DFT results

## ordered GeSe₀.₂₅Te₀.₇₅ in Pmc2₁, -1.5% biaxial strain in the (001) plane
rev-vdW-DF2 results
computed band gap: 0.35 eV

## dipotassium cyanamide in C2/m
r²SCAN results
computed smallest direct gap: 3.865 eV

## B11 TiCu
PBEsol+D3(BJ)-ATM results
volume: 13.3 Å³/atom
measured: volume = 14.22 Å³/atom (diffraction)

## Sc₂Ir₃In₂ in R3m
PBEsol+SOC results
density of states within about 0.2 eV of the Fermi level: 0.621 states/eV per atom

## MoSi3C4 in Amm2, at 6 GPa
M06-SX results
density of states within about 0.2 eV of the Fermi level: 0.088 states/eV per atom

## ZrSnTe₁₀ in Amm2, at 8 GPa
rev-vdW-DF2 results
remark: doubtful: it relaxed to a cell whose proportions differ from the given one's by over 8%
density of states within about 0.4 eV of the Fermi level: 0.525 states/eV per atom

## BaSrAl₄S₈ in C222, +1% biaxial strain in the (100) plane
r²SCAN results
energy relative to the unstrained cell: 1.021 meV/atom
mean in-plane stress, positive in tension: 0.713 GPa

## RuH₃ in Pm-3m
rMS-RPBEl results
density of states within about 0.2 eV of the Fermi level: 0.345 states/eV per atom
mean Fermi velocity: 5.832 10⁵ m/s

## Mg₅PdIn₂ in I4/mmm, +1% biaxial strain in the (001) plane
PBEsol results
volume: 20.2 Å³/atom

## V3NbHf2N6 in P3m1, on the lattice of Cr3NbHf2N6
r²SCAN results
mean distance to the nearest neighbour: 2.140 Å
mean distance from the V site to its 6 nearest neighbours: 2.136 Å

## Sc₄IrCoFe₂ in R-3m
PBEsol+DMFT results
largest lasting moment of a d shell in the paramagnet: 0.569 μB
largest instantaneous moment of a d shell: 1.731 μB
mass enhancement of the quasiparticles: 1.461

## ordered ZnSe₀.₂Te₀.₈ in I-4
LDA results
remark: doubtful: it includes the strain energy of another functional's geometry
formation energy: -0.43 eV/atom

## Ni9InSn2 in P-6m2
AM05 results
formation energy: 0.39 eV/atom

## Ti₃Ni₄Ge₄ in Immm, at 9 GPa
r²SCAN results
remark: doubtful: the average over energy may be far from the value at the Fermi level itself, and can even change the other way
density of states within about 0.4 eV of the Fermi level: 0.512 states/eV per atom

## La₃Ni₂S₆ in I4/mmm, -2.4% biaxial strain in the (001) plane
r²SCAN results
volume: 21.2 Å³/atom

## RbAgC2 in P42/mmc
HSE06 results
volume: 28.4 Å³/atom